Calculated properties

## 3R-WS<sub>2</sub> (No. 160), applied [11-20]–[0001] shear of +4.5%
vdW-DF-cx results
remark: without LO-TO splitting
highest-frequency Γ mode without LO–TO splitting: 431 cm⁻¹
experiment: unstrained WS2 (P63/mmc): highest zone-centre phonon 438.3 cm⁻¹ (powder, 300 K, infrared reflectance)

## BiGaF<sub>6</sub> (No. 148), +1% (11-20) biaxial strain, out-of-plane dimension fixed
PBE0+SOC results
lowest zone-centre optic mode frequency (negative when imaginary): 67.95 cm⁻¹

## GaS (No. 160)
HSE06+D3(BJ) results
calculated E<sub>g</sub> (direct): 2.782 eV
experiment: GaS (P63/mmc): smallest direct gap 2.8 eV (298 K, approximate one-photon absorption edge)

## Mn<sub>2</sub>PtB<sub>2</sub> (No. 65)
LAK results
net magnetization: 1.43 μ_B/atom

## ilmenite-type ZnGeO<sub>3</sub> (No. 148), +2.4% (0001) biaxial strain, out-of-plane dimension fixed
DFT-r2SCAN results
remark: without LO-TO splitting
highest-frequency Γ mode without LO–TO splitting: 669 cm⁻¹

## MoW<sub>2</sub>N<sub>3</sub> (No. 155)
HSE12s results
average volume per atom: 9.9 Å^3/atom

## TlCoF<sub>6</sub> (No. 148)
PET-OMat-S (machine-learned potential) results
average volume per atom: 13.6 Å^3/atom

## MgSnF<sub>6</sub> (No. 149)
DD-RSH-CAM results
calculated E<sub>g</sub> (direct): 12.32 eV

## MgNiAgIn (F-43m)
MACE-MPA-0 (machine-learned potential) results
average volume per atom: 17.0 Å^3/atom

## Pd<sub>2</sub>Ga<sub>3</sub> (No. 164), same cell size and shape as Pd<sub>2</sub>Al<sub>3</sub>
WC results
density of electronic states g(E) within roughly 0.2 eV on either side of the Fermi level: 0.283 states/eV per atom

## Y<sub>6</sub>BiO<sub>12</sub> (No. 148), -4.5% isotropic strain within the (11-20) plane
DFT-HSE06 results
density of electronic states g(E) within roughly 0.4 eV on either side of the Fermi level: 0.186 states/eV per atom
total energy per atom referenced to zero strain: 41.30 meV atom⁻¹
direction-averaged in-plane stress σ<sub>ip</sub> (positive for tension): -11.87 GPa

## MgLuNS (No. 123)
DFT (LDA) results
E<sub>f</sub>: -1.58 eV atom⁻¹